Computed values

Q: What does r2SCAN give for BaAl4 [I4/mmm]?
A: The a-axis lattice constant is 4.559 angstrom and the unit-cell parameter c is 11.33 angstrom.
In the lab, BaAl4 (I4/mmm) shows a = 4.566, c = 11.278 Å (body-centred tetragonal BaAl4 type).

Task: estimate the r2SCAN result for Ru2PtAg [R3m].
Answer: a-axis lattice constant 2.735 angstrom, unit-cell parameter c 27.56 angstrom, density ρ 14.10 g cm⁻³, ⟨d_NN⟩ 2.635 angstrom and min. internuclear distance 2.536 angstrom

Q: What does r2SCAN give for a vanadium dopant on a Cd site (site 2 of 2) in MgCd2Hg2Te5 [Cm] (sublattice concentration 1/6)?
A: The a-axis lattice constant is 15.24 angstrom, the lattice constant b is 4.670 angstrom, the unit-cell parameter c is 11.26 angstrom, the average bond length at the dopant site (4 nearest neighbors) is 2.744 angstrom and the ΔV_atom/V_atom is -0.775 %.

Q: What does r2SCAN give for a Ru dopant on a Fe site (RuFe) in K3NaFe2O8 [P-3m1] (sublattice concentration 1/6)?
A: The a-axis lattice constant is 5.797 angstrom, the unit-cell parameter c is 7.510 angstrom, the average bond length at the dopant site (4 nearest neighbors) is 1.766 angstrom and the ΔV_atom/V_atom is 1.280 %.

Task: estimate the r2SCAN result for Pd2AuZn [Fm-3m].
Answer: a-axis lattice constant 6.253 angstrom, density ρ 12.91 g cm⁻³, ⟨d_NN⟩ 2.707 angstrom and min. internuclear distance 2.707 angstrom

Q: What does r2SCAN give for a Sn dopant on a Lu site (Sn_Lu) in LuVO4 [C2/c] (sublattice concentration 1/4)?
A: The a-axis lattice constant is 7.031 angstrom, the lattice constant b is 10.97 angstrom, the unit-cell parameter c is 4.970 angstrom, the average bond length at the dopant site (8 nearest neighbors) is 2.277 angstrom and the ΔV_atom/V_atom is -1.100 %.

Q: What does r²SCAN+rVV10 give for a Se dopant on a Te site (SeTe) (next to 3 Mo) in WMoTe4 [P-6m2] (sublattice concentration 1/16)?
A: The a-axis lattice constant is 3.530 angstrom, the unit-cell parameter c is 14.19 angstrom, the average bond length at the dopant site (3 nearest neighbors) is 2.551 angstrom and the ΔV_atom/V_atom is -1.114 %.

Task: estimate the HSE06 result for RbHg2AlTe4 [I222].
Answer: a-axis lattice constant 7.203 angstrom, lattice constant b 8.945 angstrom, unit-cell parameter c 9.669 angstrom, density ρ 5.459 g cm⁻³, ⟨d_NN⟩ 2.797 angstrom and average distance d_avg from Al to the 4 nearest atoms 2.633 angstrom